When Gd2IrPdSi2 (Pmc21) is calculated with PBE+U, the lattice constant a is 4.339 Å, the lattice constant b is 7.456 Å and the lattice constant c is 7.076 Å. Experimentally, MnGeO3 (R-3) at ambient pressure has an ordered moment of 4.6 μB (for Mn, 4.2 K, time-of-flight neutron powder diffraction). We ran PBEsol on ilmenite-type MnGeO3 (R-3) (at 10 GPa) and found that its largest spin moment on one atom is 4.346 μB. When HfTiN (Cmmm) is calculated with LDA, the density of states within about 0.2 eV of the Fermi level is 0.469 states/eV per atom. Experiment gives Ge (Fd-3m) a volume of 22.64 Å³/atom (298 K, diffraction). When hexagonal-diamond Ge is calculated with AM05, the volume is 23.5 Å³ per atom. We ran MACE-MPA-0 (machine-learned potential) on ThIrZn (P-62m) and found that its elastic constant C44 is 44.34 GPa, its Poisson's ratio (Hill average) is 0.351, its longitudinal speed of sound in a polycrystal is 3.587 km/s, its transverse speed of sound in a polycrystal is 1.718 km/s and its elastic Debye temperature is 210.2 K. When wurtzite GaSb (P63mc) (+1% biaxial strain in the (0001) plane) is calculated with PBEsol, the energy relative to the unstrained cell is 1.879 meV/atom and the mean in-plane stress, positive in tension is 1.106 GPa. We ran r2SCAN on ScNi5 (P6/mmm) and found that its density of states within about 0.2 eV of the Fermi level is 0.759 states/eV per atom, its spin polarisation near the Fermi level is -53.54 % and its largest spin moment on one atom is 0.495 μB. We ran PBEsol on NbTa₃Si₄ (Pmmm) and found that its density of states within about 0.2 eV of the Fermi level is 0.410 states/eV per atom. When WMo₂ReS₈ (Pmm2) is calculated with PBE (remark: doubtful: it includes the strain energy of another functional's geometry), the energy of formation is -0.72 eV per atom. We ran PET-MAD-S 1.6 (machine-learned potential) on In5GaN3As3 (Cm) and found that its lowest optical phonon at the zone centre (negative if imaginary) is 53.90 cm⁻¹. When Hf₄TiS₂Se₈ (P3m1) is calculated with r2SCAN (remark: doubtful: it includes the strain energy of another functional's geometry), the energy of formation is -1.55 eV per atom. Measurements on Li2MnO3 (C2/m) at ambient pressure find an optical gap of 2.03 eV (roughly, at an unstated temperature, from the optical absorption edge). When layered Li₂MnO₃ (P = 12 GPa) is calculated with LDA, the computed smallest direct gap is 1.470 eV. When CoNiSi₄ (R-3m) (-2.4% axial strain in the [0001] direction) is calculated with PBE, the lattice constant a is 3.826 Å, the lattice constant c is 36.51 Å, the density is 4.951 g/cm³, the mean distance to the nearest neighbour is 2.282 Å, the shortest distance from Co to its first shell of neighbours is 2.236 Å and the longest distance from Co to its first shell of neighbours is 2.338 Å. When ZrTi₂VSi₄ (Pmmm) (P = 6 GPa) is calculated with LDA, the volume is 13.7 Å³ per atom. When Hf (P63/mmc) is measured, the volume is 22.35 Å³/atom (diffraction). When face-centered cubic Hf is calculated with PBE, the volume is 22.5 Å³ per atom. When YSc₂In₂N₅ (Imm2) ((001) in-plane biaxial strain of +1.6%, no out-of-plane cell relaxation) is calculated with PBEsol, the static permittivity is 73.1. When FeCoSi₄ (R-3m) (P = 15 GPa) is calculated with PET-OMat-S (machine-learned potential), the volume is 12.1 Å³ per atom. We ran PBEsol on Ag₂NiSn (P4/nmm) ((001) in-plane biaxial strain of -4.5%, no out-of-plane cell relaxation) and found that its computed band gap is 0.00 eV. We ran PBE on In₃AlO₆ (R3) (-2.4% strain along [0001], no Poisson relaxation) and found that its computed smallest direct gap is 1.870 eV. When GaP (P63mc) is measured, the band gap is 2.19 eV (nanostructure, film, 10 K, photoluminescence excitation). We ran GW (G0W0 from PBE) on wurtzite GaP ((10-10) in-plane biaxial strain of +1.6%, no out-of-plane cell relaxation) and found that its computed smallest direct gap is 1.923 eV. When Hf₃Si₃N₈ (P31c) is calculated with PBEsol, the volume is 13.3 Å³ per atom. When Nd₂Cr₄Si₅ (Ibam) is calculated with PBE, the lattice constant a is 7.924 Å, the lattice constant b is 16.93 Å and the lattice constant c is 5.130 Å. We ran PBE on RhCuAl2 (P4mm) (+2% biaxial strain in the (001) plane) and found that its density of states within about 0.2 eV of the Fermi level is 0.460 states/eV per atom, its mean Fermi velocity is 4.833 10⁵ m/s and its energy relative to the unstrained cell is 6.439 meV/atom. We ran PBE on a sheet of Sn₂SSe and found that its mean in-plane Young's modulus of the sheet is 29.04 N/m. When NbMo₃S₈ (Pmm2) (applied [100]–[001] shear of +1.5%) is calculated with GFN1-xTB (tight binding) (remark: doubtful: it relaxed to a cell whose proportions differ from the given one's by over 8%), the density of states within about 0.4 eV of the Fermi level is 0.313 states/eV per atom, the energy relative to the unstrained cell is 0.616 meV/atom and the shear stress is 0.762 GPa. When SiGe₅Sb₈ (Pm) is calculated with HSEsol, the computed band gap is 0.00 eV. When Pt₃CoGe₂Si₂ (Pm) is calculated with MACE-MPA-0 (machine-learned potential), the volume is 15.1 Å³ per atom. We ran PET-MAD-S 1.6 (machine-learned potential) on In₃NPAs (P3m1) and found that its lowest optical phonon at the zone centre (negative if imaginary) is 42.62 cm⁻¹. We ran PBE on NaLiCu₂O₄ (P-1) and found that its shear modulus (Hill average) is 34.12 GPa, its Young's modulus (Hill average) is 87.87 GPa, its Poisson's ratio (Hill average) is 0.288, its longitudinal speed of sound in a polycrystal is 5.246 km/s, its transverse speed of sound in a polycrystal is 2.864 km/s and its elastic Debye temperature is 427.2 K. When TiMoN₂ (P-3m1) (P = 10 GPa) is calculated with PBEsol, the lattice constant a is 2.803 Å, the lattice constant c is 5.492 Å, the density is 7.635 g/cm³, the mean distance to the nearest neighbour is 2.108 Å, the shortest distance from N to its first shell of neighbours is 2.093 Å and the longest distance from N to its first shell of neighbours is 2.152 Å. When Hf₂NTe (Pmm2) is calculated with LAK, the density of states within about 0.2 eV of the Fermi level is 0.394 states/eV per atom and the mean Fermi velocity is 4.107 10⁵ m/s. We ran r²SCAN+rVV10 on TlBiSe₂ (R-3m) (+1% biaxial strain parallel to (0001)) and found that its volume is 29.8 Å³ per atom.